Computed values

MoCo intermetallic (P4/mmm) (+2% biaxial strain in the (001) plane) was studied in BEEF-vdW (remark: without LO-TO splitting), where its highest-frequency Γ mode without LO–TO splitting equals 223 cm^-1.

Within DFT (LDA), TiWCoCu intermetallic (Pmmm) is found to have an electronic density of states near the Fermi level (within about 0.4 eV) of 0.863 states/eV per atom.

Within MS-PBEl, C40 TaSi2 (at 10 GPa) is found to have a cell volume per atom of 13.7 Å3/atom. In the lab, TaSi2 (P6422) at ambient pressure shows a volume of 14.47 Å³/atom (diffraction).

Within MACE-MPA-0 (machine-learned potential), MoW3Ir2Ni2 intermetallic (Fmm2) is found to have an aggregate shear-wave velocity VS of 2.704 km s⁻¹ and a Debye temperature derived from elastic moduli of 372.3 K.

TiSi5C6 (P3m1) was studied in PBEsol+SOC, where its electron effective mass m* equals 1.37 mₑ.

Within DFT (r2SCAN), Mg5InZn intermetallic (P4/mmm) is found to have a formation energy of -0.03 eV/atom.

Mg2Zn3SSe4 (R3m) (+1.6% biaxial strain in the (10-10) plane, other dimensions held) was studied in r²SCAN+D3(BJ), where its energy relative to the unstrained structure equals 5.219 meV per atom and its average in-plane normal stress (+ tensile, − compressive) equals 2.189 GPa.

Within DFT (PBEsol), MgCd2Hg2S5 (R3m) is found to have an electron effective mass m* of 0.07 mₑ.

NiCo2Si2 (nickel cobalt silicide) (P3m1) (on the lattice of NiCo2Ge2) was studied in DFT (r2SCAN), where its mean NN distance equals 2.338 Å and its average distance from the Si site to the atoms in its nearest-neighbour shell equals 2.476 Å.

Within DFT (r2SCAN), Cs4BaSr3Bi4 (I-42m) (+1.6% biaxial strain in the (001) plane, other dimensions held) is found to have a calculated energy band gap of 1.02 eV.

Within DFT (r2SCAN), Mg3Sr3As4P2 (P-62m) (remark: doubtful: the cells may differ in a second way, such as a distortion that only some of them made, so their differences needn't come from the stated change) is found to have a cell volume per atom of 25.0 Å3/atom.

Within DFT (LDA), NiSn2 intermetallic (Fm-3m) (remark: doubtful) is found to have a Fermi velocity averaged over the Fermi surface of 8.927 10⁵ m/s.

Within hybrid DFT (HSE06), CrSbF6 (R-3) (+3% shear strain between [1-100] and [0001]) is found to have a magnetic moment of 0.38 μB/atom.

Within PET-MAD-S 1.6 (machine-learned potential), Fr2PbCl4 (francium lead chloride) (I4/mmm) is found to have a cell volume per atom of 39.7 Å3/atom.

Within BEEF-vdW, pyrite-type GeO2 is found to have a formation energy of -1.40 eV/atom. When GeO2 (phase not stated) is measured, the formation enthalpy is -1.904 eV/atom (298 K).

CoAg3Zn4 intermetallic (P4/mmm) was studied in SevenNet-l3i5 (machine-learned potential), where its C44 equals 15.66 GPa, its Voigt-Reuss-Hill Poisson ratio ν_VRH equals 0.427, its polycrystalline longitudinal sound velocity equals 3.772 km s⁻¹, its aggregate shear-wave velocity VS equals 1.350 km s⁻¹ and its Debye temperature derived from elastic moduli equals 183.8 K.

Within WC, BaLaPd6Au4 intermetallic (Immm) is found to have an electronic density of states near the Fermi level (within about 0.4 eV) of 0.456 states/eV per atom.

YTiN2 (R-3m) was studied in hybrid DFT (HSE06), where its cell volume per atom equals 11.5 Å3/atom.

CuFeSb (copper iron antimonide) (P4/nmm) was studied in PET-OMat-S (machine-learned potential), where its compression modulus equals 92 GPa.

Within DFT (PBEsol), HgZnSe2 (Cm) (at 2 GPa) (remark: without LO-TO splitting) is found to have a highest-frequency Γ mode without LO–TO splitting of 229 cm^-1.

Within DFT (PBEsol), YGeS (P4/nmm) is found to have a C33 of 152.3 GPa, a C44 of 38.92 GPa, a direction-averaged ωp of 5.588 eV, a free-carrier plasma energy in the ab plane of 6.771 eV, a free-carrier plasma energy in the c direction of 1.408 eV and a direction-averaged resistivity scaling figure of merit (ρ0λ) of 15.51 10⁻¹⁶ Ω m².

Within hybrid DFT (HSE06), H4PF (P-43m) is found to have a calculated energy band gap of 6.80 eV.

Within PET-OMat-S (machine-learned potential), CaAgGeSi2 (I4mm) is found to have a cell volume per atom of 20.1 Å3/atom.

BeCdHgTe3 (beryllium cadmium mercury telluride) (Cm) was studied in TM, where its hole effective mass mh* harmonically averaged over directions equals 0.208 mₑ.